Computed values

Q: What does MS1 give for MoNiRu2 [#187]?
A: The theoretical band-gap energy is 0.00 eV.

Q: What does r²SCAN+D3(BJ)-ATM give for CdZrO3 (cadmium zirconate) [#62] (lattice fixed to that of CaZrO3)?
A: The theoretical Eg (direct) is 3.103 eV.

Task: estimate the PBEsol result for PdV [#123].
Answer: formation energy -0.22 eV per atom

Q: What does PBEsol give for eta-AuSn4 [#68] (+3% strain applied along the [100] axis) (remark: without LO-TO splitting)?
A: The ω_max(Γ) is 138 cm⁻¹.

Measurements on SrSi (Cmcm) find a volume of 27.64 Å³/atom (diffraction).
Q: What does r²SCAN give for SrSi (strontium monosilicide) [#166]?
A: The mean atomic volume is 30.6 A^3/atom.

In the lab, unstrained CuAlS2 (chalcopyrite, I-42d) shows a = 5.334, c = 10.444 Å and a density of 3.47 g/cm³.
Task: estimate the r²SCAN result for chalcopyrite copper aluminum sulfide (+2% strain applied along the [001] axis).
Answer: a-axis length 5.254 Å, cell parameter along the c axis 10.69 Å, density 3.482 g/cm³, mean nearest-neighbour (NN) spacing 2.278 Å, distance from copper to the closest atom in its first coordination shell 2.308 Å and longest center-to-vertex distance in the Cu coordination polyhedron 2.308 Å

Task: estimate the Stillinger-Weber (force field) result for ordered Hg0.5Zn0.5S [#122] (at p = 4.5 GPa) (remark: without LO-TO splitting).
Answer: ω_max(Γ) 487 cm⁻¹

Q: What does rev-vdW-DF2 give for PdO2 (palladium(IV) oxide) [#186] (+1% biaxial strain parallel to (0001)) (remark: without LO-TO splitting)?
A: The ω_max(Γ) is 575 cm⁻¹.